Simulation summary

Formula & Space group & Functional & Average volume per atom [Å3/atom] & observed \\
\hline
BiInTeS$_{2}$ & No. 6 & rVV10 & 28 & - \\
intermetallic Ir$_{3}$Pt & No. 123 & r2SCAN meta-GGA & 14 & - \\
Ga2Al2PAs3 & Pmm2 & HSE06 hybrid DFT & 22 & - \\
Mg$_{2}$Hg$_{4}$SeS$_{5}$ & No. 1 & HSE06 hybrid DFT & 25 & - \\
Zr4Se3Te5 & Pm & rev-vdW-DF2 & 28 & - \\
K$_{2}$PdSSe & No. 8 & DFT (PBEsol) & 25 & - \\
intermetallic RhPt$_{2}$Cu$_{8}$ & No. 12 & r2SCAN meta-GGA & 12 & - \\
SmRhO3 & Pnma & MACE-MPA-0+D3(BJ) (machine-learned potential) & 12 & volume 11.81 Å³/atom (294 K, diffraction) \\
chalcopyrite AgAlSe$_{2}$ & - & r2SCAN meta-GGA & 25 & volume 23.83 Å³/atom (diffraction) \\
CaMg$_{2}$AsP & No. 65 & DFT (PBEsol) & 22 & - \\
copper gallium selenide (CuGaSe$_{2}$) & No. 121 & ωB97X & 25 & CuGaSe2 (I-42d): volume 21.76 Å³/atom (293 K, diffraction) \\
Ta$_{3}$NbAs$_{2}$P$_{2}$ & No. 8 & r2SCAN meta-GGA & 17 & - \\
hexagonal GaP & - & BEEF-vdW & 21 & GaP (F-43m): volume 20.24 Å³/atom (diffraction) \\
orthorhombic Cu$_{2}$GeSe$_{3}$ & No. 44 & MACE-MPA-0 (machine-learned potential) & 22 & Cu2GeSe3 (Cc): volume 21.48 Å³/atom (293 K, diffraction) \\
intermetallic Sr$_{2}$Ni$_{6}$Sn & No. 12 & HSE06 hybrid DFT & 17 & - \\
hafnium lead carbide (Hf$_{2}$PbC) & No. 194 & r2SCAN meta-GGA & 18 & - \\